First-principles data

Compound, Space group, System, Functional, Remark, Result, experiment
ordered W₀.₂₅Mo₀.₇₅N, P6₃mc, -2% isotropic strain within the (0001) plane, r2SCAN, -, cell volume per atom 10 Å^3/atom, -
beta-BiI, -, +1.2% isotropic strain within the (100) plane, LDA, -, direction-averaged hole mass mh (harmonic mean) 0.186 m0; strain energy 1.301 meV atom⁻¹; average in-plane stress (tensile positive) 0.436 GPa, -
S, Pm3̄m, -, CHGNet 0.3.0 (machine-learned potential), -, c11 88.58 GPa; c12 98.02 GPa; c44 12.41 GPa, -
CsPbCl2Br, P4/mmm, +2.4% biaxial strain in the (100) plane, GW (G₀W₀@PBE), -, computed band-gap energy 3.1 eV, "unstrained CsPbCl2Br (alloy, Pnma): band gap 2.88 eV"
ordered ZnGa₀.₅Al₁.₅O₄, Cm, -1.5% isotropic strain within the (001) plane, PBE, -, unit cell dimension a 17.09 Å; unit cell dimension b 3.071 Å; unit-cell parameter c 5.489 Å; D_calc 4.739 g/cm3; average nearest-neighbor distance 1.912 Å; minimum distance from Al to its nearest neighbors 1.761 Å, -
CrFeAl₂Ge₂ (chromium iron aluminum germanide), P4̄m2, +2% isotropic strain within the (100) plane, PBE, -, DOS near EF (about ±0.2 eV) 0.446 states/eV per atom; spin polarisation near the Fermi level -35.51 %; largest local magnetic moment (spin contribution) 1.744 μB, -
ordered Sr₀.₅Ba₀.₅HfO₃, P4/mmm, -0.8% isotropic strain within the (110) plane, CHGNet 0.3.0 (machine-learned potential), -, cell volume per atom 14 Å^3/atom, -
NaLiNb2O6, R3, -, GW (G₀W₀@PBE), -, computed band-gap energy 4.6 eV, -
Sr2ZrNbO6, P4/mmm, at 4 GPa, PBE, -, DOS near EF (about ±0.2 eV) 0.221 states/eV per atom, -
ZrTiSi4, Amm2, +1% biaxial strain in the (001) plane, PW91, -, DOS near EF (about ±0.2 eV) 0.243 states/eV per atom, -
La₄TlNiO₈ (lanthanum thallium nickel oxide), Cmmm, -, PBE+U, -, largest local magnetic moment (spin contribution) 1.630 μB, -
MgGeN₂, R3m, -, PBE, -, cell volume per atom 12 Å^3/atom, -
MoReS4, -, sheet, PBE, -, lowest ω_opt(Γ) (< 0 if imaginary) 108.3 1/cm, -
ZrPdTe₄ (zirconium palladium telluride), P3̄m1, -, r2SCAN+rVV10, -, computed band-gap energy 0.0 eV, -
orthorhombic GeSe, -, -, SCAN, -, computed minimum direct band gap 1.042 eV, "smallest direct gap 1.15 eV (single crystal, room-temperature absorption)"
PdIrSi₂ (palladium iridium silicide), Pmm2, lattice parameters set to PdNiSi₂ values, PBE, "doubtful: the average over energy may be far from the value at the Fermi level itself, and can even change the other way", DOS near EF (about ±0.4 eV) 0.340 states/eV per atom, -